Simulation summary

| crystal | symmetry | case | expt. | theory | remark | result |
|---|---|---|---|---|---|---|
| Ga2NP | P-4m2, No. 115 | - | - | r2SCAN0 | - | calculated min. direct gap 2.196 eV |
| Al4NSb3 | P-43m, No. 215 | on the lattice of Ga4Sb3N | - | PET-OMat-S (machine-learned potential) | without LO-TO splitting | maximum zone-center phonon frequency (no LO-TO splitting) 422 cm^-1 |
| intermetallic Ni3Cu3Sn2 | Pmm2, No. 25 | - | - | optB88-vdW | - | calculated E_gap 0.00 eV |
| intermetallic NbTaW2 | P4/mmm, No. 123 | - | - | SevenNet-0 (machine-learned potential) | - | E_form -0.17 eV per atom |
| MnNPV | Cc, No. 9 | -0.8% biaxial strain in the (001) plane | - | DFT-PBEsol | - | E_strained − E_unstrained 1.187 meV/atom; mean biaxial stress (tension positive) -1.996 GPa |
| anatase O2Ti | I4_1/amd, No. 141 | -3% biaxial strain in the (100) plane | unstrained O2Ti (I41/amd): volume = 11.36 Å³/atom (diffraction) | optB86b-vdW | - | mean atomic volume 11.1 Å³ per atom |
| WV2MoO10 | P-4 | - | - | DFT-r2SCAN | doubtful | harmonic average of the effective mass of holes over crystal directions 2.825 mₑ |
| SnSSe | Cm | +2% biaxial strain in the (001) plane | - | r2SCAN+D3(BJ) | - | me* 0.40 mₑ |
| AsNb2P | Imm2, No. 44 | - | - | PBE+SOC | doubtful: the k-mesh, or the interpolation on it, may be too coarse | average Fermi velocity 3.072 10⁵ m/s |
| AlGa3O6 (aluminum gallium oxide) | Cm, No. 8 | +1.5% biaxial strain in the (001) plane, other dimensions held | - | DFT-PBEsol | - | E_strained − E_unstrained 5.230 meV/atom; mean biaxial stress (tension positive) 5.778 GPa |
| Al2GeI2Pb | - | nanosheet | - | HSEsol | doubtful | work function φ 4.04 eV |
| GeI2 | - | sheet | - | DFT (LDA) | - | softest optical mode frequency at q = 0 (negative if unstable) 86.69 cm^-1 |
| TaNbP4 (tantalum niobium phosphide) | Cm, No. 8 | +2.4% uniaxial strain along [100] | - | WC | - | E_strained − E_unstrained 9.749 meV/atom; uniaxial tensile stress (negative in compression) 8.082 GPa |
| zinc-blende HgSe | - | +2.4% biaxial strain in the (111) plane, other dimensions held | unstrained HgSe (F-43m): band gap = 0.0 eV (zero-gap material) | DFT-PBEsol | - | calculated E_gap 0.00 eV |
| AsIn6P5 | C222, No. 21 | - | - | GFN1-xTB (tight binding) | - | isotropic shear modulus μ (Hill approximation) 23.59 GPa; aggregate Young's modulus Y (VRH) 63.15 GPa; Poisson's ratio νH in the Hill approximation 0.338; Vickers hardness (empirical model) 3.563 GPa; vL (polycrystal) 4.514 km s⁻¹; polycrystalline transverse sound velocity 2.231 km s⁻¹ |
| 4H-Ge | - | - | Ge (Fd-3m): Poisson's ratio = 0.278 (close to -s12/s11, cube-axis value), longitudinal speed of sound = 5400 m/s (low frequency), transverse speed of sound = 3.1 km/s (293 K); Ge (diamond type, Fd-3m): Debye temperature = 360 K; Ge (diamond, Fd-3m): Knoop hardness = 780 kgf/mm² (300 K) | Tersoff (force field) | - | c44 53.63 GPa; Poisson's ratio νH in the Hill approximation 0.195; Vickers hardness (empirical model) 8.769 GPa; vL (polycrystal) 5.362 km s⁻¹; polycrystalline transverse sound velocity 3.301 km s⁻¹; Debye temperature from elastic constants 383.4 K |
| VSnSe4 (vanadium tin selenide) | - | nanosheet, +1% uniaxial strain along a shortest lattice vector | - | DFT-PBEsol | - | DOS within ~0.2 eV of EF 0.472 states/eV per atom; E_strained − E_unstrained 0.473 meV/atom; uniaxial stress as force per unit width (positive for tension) 0.388 N/m |
| CdZnW2O8 (cadmium zinc tungsten oxide) | P2, No. 3 | +0.8% biaxial strain in the (100) plane | - | DFT-PBE | doubtful | harmonic average of the effective mass of holes over crystal directions 1.702 mₑ |
| CdMg5Te6 | C2 | - | - | HSE06@PBE | - | calculated E_gap 0.97 eV |
| GaAl2As3 | P3m1 | +1.5% biaxial strain in the (0001) plane | - | DFT-r2SCAN | - | E_strained − E_unstrained 5.366 meV/atom; mean biaxial stress (tension positive) 2.448 GPa |
| AgAlSSe | I2_12_12_1, No. 24 | - | - | DFT-PBEsol | - | me* 0.16 mₑ |
| BaHfO6SnSr | F-43m, No. 216 | - | - | DFT-PBE | - | E_form -2.75 eV per atom |
| Ta3Hf2N5 (tantalum hafnium nitride) | Amm2, No. 38 | - | - | DFT-r2SCAN | - | mean atomic volume 11.2 Å³ per atom |
| Li2TaNbS6 (lithium tantalum niobium sulfide) | R3, No. 146 | - | - | SevenNet-l3i5 (machine-learned potential) | - | mean atomic volume 19.5 Å³ per atom |